Calculated properties

[PET-OMat-S (machine-learned potential)] MnNi5 [P-62m]: shear modulus (VRH average) = 76.12 GPa, E_VRH = 184.3 GPa, c11 = 222.4 GPa, c12 = 73.99 GPa, c13 = 27.09 GPa, c33 = 253.7 GPa
[HSE06 hybrid DFT] zirconium silicate [I41/amd], under biaxial strain of -1% in the (110) plane: calculated band gap = 6.54 eV; vs measured: unstrained ZrSiO4 (body-centred tetragonal, I41/amd): band gap 6.5 eV (approximate experimental value)
[OFR2] Ca4AsS2Cl [I4/mmm] (remark: doubtful): me* = 0.42 m₀
[HSE06 hybrid DFT] ordered Sn0.25Si0.75S2 [C2], using the SnSi3Se8 cell parameters: calculated min. direct gap = 3.468 eV
[vdW-DF-cx] N [Immm], at 4.5 GPa: me* = 1.37 m₀
[DD-r2SCANH] RbCN [Pmmn], using the KCN cell parameters: calculated min. direct gap = 9.727 eV
[MACE-MPA-0 (machine-learned potential)] Mn5Al6 [Immm]: wavenumber of the lowest-lying optical phonon at the Brillouin zone centre (negative if imaginary) = 114.1 cm⁻¹
[MACE-MPA-0 (machine-learned potential)] Sr2Zr3O8 [C2/m]: formation energy per atom = -3.40 eV atom⁻¹
[r2SCAN+D3(BJ)] C10H2Cl2O2S2 [P21/c], at 8 GPa: lattice parameter a = 3.349 Å, b-axis lattice constant = 18.56 Å, cell parameter along the c axis = 12.62 Å, volumetric mass density = 2.466 g/cc, average distance from each atom to its closest neighbor = 1.345 Å, smallest first-neighbour distance of hydrogen = 1.070 Å; vs measured: C10H2Cl2O2S2 (P21/c): a = 3.851, b = 19.822, c = 13.742 Å (single crystal, 100 K, single-crystal X-ray diffraction, on the paper's own axes)
[r2SCAN+rVV10] SnTa2Te5Se [Cm]: avg. NN distance at the Sn site (4 neighbors) = 3.051 Å
[SevenNet-0 (machine-learned potential)] AuSi4P2 [C2/m]: shear modulus (VRH average) = 28.95 GPa, E_VRH = 80.24 GPa, Voigt-Reuss-Hill Poisson ratio ν_VRH = 0.386, polycrystalline longitudinal sound velocity = 5.507 km s⁻¹, transverse elastic wave velocity in the polycrystal = 2.375 km s⁻¹, ΘD (elastic) = 309.7 K
[r2SCAN meta-GGA] Cr3Ni [Pm-3n]: density of states N(E) averaged over approximately EF ± 0.2 eV = 1.396 states/eV per atom
[HSE06 hybrid DFT] Mg6Te5Se [C2/m], shear strain of +1.2% between the [001] and [010] directions: calculated min. direct gap = 1.179 eV, E_strain = 0.393 meV per atom, shear stress component = 0.418 GPa
[r2SCAN meta-GGA] ScAgSe2 [P3m1], using the ScAgS2 cell parameters: calculated band gap = 1.12 eV
[WC] Mn5Ru [Amm2] (remark: doubtful: it includes the strain energy of another functional's geometry): formation energy per atom = 0.00 eV atom⁻¹
[TASK] WZ gallium arsenide, under biaxial strain of -1.5% in the (11-20) plane: me* = 0.16 m₀; vs measured: unstrained GaAs (zinc blende, F-43m): electron mass 0.067 m_e (literature value)